According to SevenNet-l3i5+D3(BJ) (machine-learned potential), BaSrZr$_{2}$O$_{6}$ (Amm2) has a lowest optical phonon at the zone centre (negative if imaginary) of -32.65 cm⁻¹.

At the r²SCAN+rVV10 level, ReTe2 (R3m) (remark: doubtful: it includes the strain energy of another functional's geometry) shows an energy of formation of 0.2 eV/atom.

At the rev-vdW-DF2 level, B$_{4}$N$_{3}$P (P$\bar{6}$m2) shows a volume of 11 Å³/atom.

At the r²SCAN+D3(BJ) level, HgCl (Fm$\bar{3}$m) (remark: doubtful) shows an energy of formation of -0.3 eV/atom. In the lab, Hg2Cl2 (calomel, I4/mmm) shows a formation enthalpy of -264.9 kJ/mol (298.15 K).

According to DFT-r2SCAN, CdMg$_{2}$ZnS$_{3}$Se (Cm) (ε$_{biax}$ = +1.2% in the (001) plane) has a volume of 23 Å³/atom.

At the PBE+D3(BJ) level, HfSnS$_{4}$ (P3m1) shows a volume of 22 Å³/atom.

According to DFT-PBEsol, CoZnTe$_{2}$ (P$\bar{3}$m1) (-0.75% [11$\bar{2}$0] uniaxial strain) has a volume of 20 Å³/atom.

According to PET-OMAD-S (machine-learned potential), PbSb2O6-type SrSb2O6 (P-31m) has a volume of 15 Å³/atom. As measured, it has a volume of 14.35 Å³/atom (294 K, diffraction).

According to DFT-PBE, CuPt-ordered InGaSb$_{2}$ (ε$_{biax}$ = -2.4% in the (0001) plane) has a volume of 32 Å³/atom.

According to revTPSS, Ta$_{3}$NbC$_{4}$ (Cmmm) has a density of states within about 0.2 eV of the Fermi level of 0.333 states/eV per atom.

According to TPSS, Hf2VN3 (P-3m1) (remark: doubtful: it includes the strain energy of another functional's geometry) has an energy of formation of -1.5 eV/atom.

At the SCAN level, NbVW$_{2}$ (P2/m) (+2.4% [010] uniaxial strain) shows a theoretical band gap of 0.0 eV.